When NiRhAl2 (P4/mmm) is calculated with DFT-r2SCAN (remark: without LO-TO splitting), the ω_max(Γ) is 362 cm-1.
We ran DFT-PBE on W2IrCu (Pmm2) (remark: doubtful: it includes the strain energy of another functional's geometry) and found that its heat of formation is 0.0 eV/atom.
We ran DFT-PBEsol on AlBPSb (P3m1) and found that its second-order elastic constant C13 is 33.32 GPa, its second-order elastic constant C33 is 225.1 GPa, its second-order elastic constant C44 is 41.66 GPa, its Poisson's ratio (Voigt–Reuss–Hill average) is 0.234, its estimated Vickers hardness (empirical correlation) is 8.866 GPa and its polycrystalline longitudinal sound velocity is 6.419 km s⁻¹.
When Nb2HfCN2 (I4/mmm) is calculated with DFT-PBEsol, the second-order elastic constant C33 is 712.2 GPa, the second-order elastic constant C44 is 112.1 GPa, the Poisson's ratio (Voigt–Reuss–Hill average) is 0.270, the polycrystalline longitudinal sound velocity is 7.225 km s⁻¹, the v_t (polycrystal) is 4.054 km s⁻¹ and the elastic Debye temperature θ_D is 604.1 K.
When TiSiC2 (P-4m2) is calculated with vdW-DF-cx, the heat of formation is -0.1 eV/atom.
When GaBP2 (P-4m2) is calculated with DFT (LDA), the second-order elastic constant C44 is 100.4 GPa, the Poisson's ratio (Voigt–Reuss–Hill average) is 0.225, the estimated Vickers hardness (empirical correlation) is 12.63 GPa, the polycrystalline longitudinal sound velocity is 7.828 km s⁻¹, the v_t (polycrystal) is 4.662 km s⁻¹ and the elastic Debye temperature θ_D is 617.9 K.
When BiScInN3 (I4mm) (on the lattice of YScInN3) is calculated with DFT-PBE, the electronic DOS in a window of about ±0.2 eV centered on the Fermi energy is 0.095 states/eV per atom.
We ran DFT-PBEsol on NaNCO (R3m) (at 4 GPa) (remark: without LO-TO splitting) and found that its ω_max(Γ) is 2314 cm-1.
When fluorite-type barium fluoride is calculated with DFT-PBE (remark: doubtful), the directionally averaged hole effective mass (harmonic mean) is 4.247 m0.
When chalcopyrite silver gallium telluride is calculated with PET-OMAD-S (machine-learned potential), the second-order elastic constant C44 is 23.30 GPa, the max. Γ phonon freq. (computed cell) is 198.9 cm-1, the Poisson's ratio (Voigt–Reuss–Hill average) is 0.333, the polycrystalline longitudinal sound velocity is 3.398 km s⁻¹, the v_t (polycrystal) is 1.701 km s⁻¹ and the elastic Debye temperature θ_D is 182.8 K. As measured, it has a longitudinal speed of sound of 2.99 km/s and a Debye temperature of 182 K (calorimetric, low-temperature heat capacity).
We ran PET-MAD-S 1.6 (machine-learned potential) on fcc calcium and found that its mean atomic volume is 43 Å3/atom. In the lab, it shows a volume of 43.34 Å³/atom (diffraction).
We ran DFT-r2SCAN on TiTaNbAl5 (P4/mmm) and found that its heat of formation is -0.4 eV/atom.
We ran DFT-PBE on antifluorite Na2S (Fm-3m) (at 1.5 GPa) and found that its mean atomic volume is 23 Å3/atom. Experimentally, Na2S (Fm-3m) at ambient pressure has a volume of 23.39 Å³/atom (diffraction).
When Zn2SeTe (P-4m2) is calculated with PBE0@PBE, the theoretical energy gap is 2.6 eV. In experiments on ZnSe0.5Te0.5 (alloy, F-43m), the band gap is 2.12 eV.
We ran DFT-PBEsol on AlB2-type hafnium diboride (pressurized to 2.5 GPa) (remark: without LO-TO splitting) and found that its ω_max(Γ) is 829 cm-1.
We ran PET-OMAD-S (machine-learned potential) on sodium bismuth sulfide (R-3m) (remark: without LO-TO splitting) and found that its ω_max(Γ) is 257 cm-1.
When vacancy-ordered double perovskite Rb2PtCl6 (Fm-3m) is calculated with DFT-PBEsol, the mean atomic volume is 27 Å3/atom. In the lab, it shows a volume of 26.81 Å³/atom (diffraction).
When lanthanum nickel borocarbide (I4/mmm) is calculated with DFT-r2SCAN, the electronic DOS in a window of about ±0.2 eV centered on the Fermi energy is 0.355 states/eV per atom.
When SrGaGeH (P3m1) (+1% (0001) biaxial strain) is calculated with PET-OMAD-S+D3(BJ) (machine-learned potential), the mean atomic volume is 18 Å3/atom.
We ran DFT-PBEsol on InSc2N3 (P3m1) and found that its mean atomic volume is 15 Å3/atom.
We ran PBE0@PBE on cristobalite-type boron arsenate (pressurized to 6 GPa) and found that its theoretical direct band gap is 7.968 eV.
When NaAlSi (P4/nmm) is calculated with DFT-PBEsol (remark: without LO-TO splitting), the ω_max(Γ) is 400 cm-1.
When AuGa2 (Fm-3m) (+3% uniaxial strain along [001], other dimensions held) is calculated with PBE+D4, the electronic DOS in a window of about ±0.2 eV centered on the Fermi energy is 0.323 states/eV per atom, the avg. Fermi velocity v_F is 10.97 10⁵ m/s, the E(ε) − E(0) is 6.015 meV per atom and the uniaxial tensile stress (negative in compression) is 3.047 GPa.
We ran DFT-PBEsol on magnesium germanium nitride (R-3m) (ε_[0001] = +0.8%, uniaxial) and found that its isotropic shear modulus μ (Hill approximation) is 149.6 GPa, its polycrystalline Young's modulus (Hill) is 356.3 GPa, its second-order elastic constant C11 is 450.9 GPa, its second-order elastic constant C12 is 112.5 GPa and its second-order elastic constant C13 is 45.94 GPa.